First-principles data

Compound; Space group; Case; observed; Functional; Remark; Result
ordered Ta₀.₅Nb₀.₅N; P6̄; +2% uniaxial deformation along [0001]; -; PET-OMAD-S (machine-learned potential); -; volume 11.4 Å³/atom
TiSiN2O; Cm; -; -; DFT-PBE; -; hole mass (harmonic mean over directions) 1.400 m_e
C14 ScFe₂; -; -1% isotropic strain within the (0001) plane; unstrained ScFe2 (C14 MgZn2 type, P63/mmc): a = 4.953, c = 8.093 Å (polycrystal, X-ray diffraction); DFT-PBEsol; -; "lattice constant a 4.791 Å; lattice constant c 7.989 Å; density 6.553 g/cm³; mean distance to the nearest neighbour 2.529 Å; shortest distance from Sc to its first shell of neighbours 2.812 Å; longest distance from Sc to its first shell of neighbours 2.981 Å"
ordered In₀.₂₅Ga₀.₂₅Al₀.₅N; P4̄2m; +1% uniaxial deformation along [100]; -; DFT-PBE; -; volume 12.2 Å³/atom
B1 chromium(III) nitride; -; -; "Young's modulus = 400 GPa (B1-NaCl); CrN (Fm-3m): C11 = 540 GPa (film, X-ray diffraction strain analysis of a polycrystalline coating), Poisson's ratio = 0.22 (film)"; MACE-MPA-0 (machine-learned potential); not the ground state; "shear modulus (Hill average) 37.54 GPa; Young's modulus (Hill average) 103.7 GPa; elastic constant C11 320.0 GPa; elastic constant C12 58.12 GPa; elastic constant C44 10.39 GPa; Poisson's ratio (Hill average) 0.381"
chalcopyrite AgGaS2; I-42d; -; volume = 21.30 Å³/atom (diffraction); MACE-MPA-0 (machine-learned potential); -; volume 22.2 Å³/atom
HfZr₅N₆; Cm; -; -; DFT-PBEsol; -; "lattice constant a 12.16 Å; lattice constant b 3.157 Å; lattice constant c 7.711 Å; density 8.483 g/cm³; mean distance to the nearest neighbour 2.263 Å; β of the conventional cell 108.1 °"
Mg₃FeF₈; Cmmm; [010], [100] shear strain component = +1.8%; -; DFT (LDA); -; largest spin moment on one atom 3.528 μB
titanium(IV) selenide; P3̄m1; fixed TiS₂ cell; unstrained TiSe2 (1T, normal state (1x1x1), P-3m1): band gap = 0.07 eV (300 K, earlier equilibrium experiments); optB88-vdW; -; theoretical band gap 0.00 eV
ordered Sn₀.₂₅Ge₀.₇₅Se; Pm; -; -; rev-vdW-DF2; -; mean electron mass 0.23 m_e
bismuth oxyselenide; I4/mmm; -0.8% uniaxial deformation along [001]; unstrained Bi2O2Se (I4/mmm): volume = 18.49 Å³/atom (diffraction); PBEsol+D3(BJ); -; volume 17.9 Å³/atom
IrWO₅; Amm2; +0.8% isotropic strain within the (001) plane; -; MACE-MPA-0 (machine-learned potential); -; volume 13.8 Å³/atom
CsPbBr₂I; Amm2; -; -; HSE06@PBE; -; theoretical smallest direct gap 1.867 eV
alpha-MoCl3; C2/m; -3.6% biaxial strain in the (001) plane; -; HSE06@PBE; -; theoretical band gap 2.63 eV
GeHfO₄; Cmmm; -; GeHfO4 (I41/a): bulk modulus = 242 GPa; SevenNet-0 (machine-learned potential); -; bulk modulus 207 GPa
Sb₂SeTe₂; -; two-dimensional structure; -; DFT-PBEsol; -; mean electron mass 0.10 m_e